We ran vdW-DF3-opt1 on YScZnAg (#216) (remark: without LO-TO splitting) and found that its highest phonon wavenumber at q = 0 (without LO–TO splitting) is 178 cm⁻¹.
We ran MS-PBEl on K2Li2TiSe4 (C222) (+1.5% shear strain between [100] and [001]) (remark: doubtful: the cell isn't fully relaxed) and found that its strain energy is 0.294 meV atom⁻¹ and its shear stress τ is 0.191 GPa.
When Ga3PAs2 (P3m1) (+1.5% uniaxial strain along [0001]) is calculated with RS-DDH, the computed bandgap is 1.23 eV.
When Y2Ni4Ge2SbAs (#38) is calculated with PET-OMat-S (machine-learned potential), the enthalpy of formation is -0.68 eV per atom.
We ran SG4 on MgZrIrTl (#216) and found that its directionally averaged hole effective mass (harmonic mean) is 0.495 m_e, its shear modulus (VRH average) is 37.56 GPa, its Young's modulus (Voigt–Reuss–Hill average) is 103.4 GPa, its elastic constant C11 is 152.6 GPa and its elastic constant C12 is 132.5 GPa.
We ran LDA on ZrSn2S2Se4 (C2/m) (remark: doubtful: the gap is so narrow that the bands may be crossed or inverted) and found that its computed direct gap E_g,dir is 0.393 eV.
We ran DSH on AgAlS2 (P3m1) (+2.25% shear strain between [0001] and [11-20]) and found that its computed direct gap E_g,dir is 3.064 eV. Measurements on unstrained AgAlS2 (I-42d) find a band gap of 3.13 eV (single crystal, room-temperature gap).
When Ni2CuAl (#123) is calculated with LDA (remark: doubtful: it includes the strain energy of another functional's geometry), the enthalpy of formation is -0.44 eV per atom. In the lab, Ni2CuAl (alloy, Pm-3m) shows a formation enthalpy of -155.6 kJ/mol (high-temperature direct reaction calorimetry).
When Fe9SnSi2 (Immm) is calculated with PBEsol+DMFT, the long-time d-shell moment in the paramagnet (maximum over sites) is 2.325 μ_B and the maximum instantaneous local moment of a d shell is 2.591 μ_B.
We ran PBEsol on Ag3AuO2 (#166) and found that its directionally averaged hole effective mass (harmonic mean) is 0.384 m_e.
We ran MACE-MPA-0 (machine-learned potential) on LuCoIn5 (#123) and found that its B_0 is 70 GPa.
When Y10BC (#12) is calculated with r2SCAN, the enthalpy of formation is -0.09 eV per atom.
We ran HSE06 on B4N2PAs (#160) (-1% uniaxial strain along [0001]) and found that its mean transverse strain ε_trans is 0.146 %.
When Al2Ga4As3Sb3 (#156) is calculated with LDA, the enthalpy of formation is -0.22 eV per atom.
When Cu2ZnSnSe3Te (Cm) (+2.4% biaxial strain in the (001) plane) is calculated with PET-MAD-S 1.6 (machine-learned potential) (remark: without LO-TO splitting), the highest phonon wavenumber at q = 0 (without LO–TO splitting) is 204 cm⁻¹.
When Zr4CdSiC2 (#187) is calculated with PBEsol, the computed bandgap is 0.00 eV.
When Ta2ZrN3 (P63/mmc) is calculated with HSE06, the cell volume per atom is 11.1 Å3/atom.
We ran OFR2 on CdRhPdZn (#216) (on the lattice of MgRhPdZn) and found that its density of states within about 0.2 eV of the Fermi energy is 0.215 states/eV per atom and its avg. Fermi velocity v_F is 8.090 10⁵ m/s.
When rock-salt scandium nitride is calculated with WC, the cell volume per atom is 11.2 Å3/atom. In the lab, it shows a volume of 10.94 Å³/atom (diffraction).
We ran PBEsol on Ag2MgSnCl6 (#146) and found that its cell volume per atom is 23.8 Å3/atom.
When InBi2O4Br (#123) is calculated with PBEsol (remark: without LO-TO splitting), the highest phonon wavenumber at q = 0 (without LO–TO splitting) is 534 cm⁻¹.
We ran BLYP on VTa3CN3 (#156) (remark: doubtful: it includes the strain energy of another functional's geometry) and found that its enthalpy of formation is -1.00 eV per atom.
When MnSbO2I (#11) is calculated with PBEsol+SOC (remark: not the ground state), the net magnetization is 1.00 μB per atom.
We ran PBEsol on InAlPSb (#25) and found that its enthalpy of formation is -0.20 eV per atom.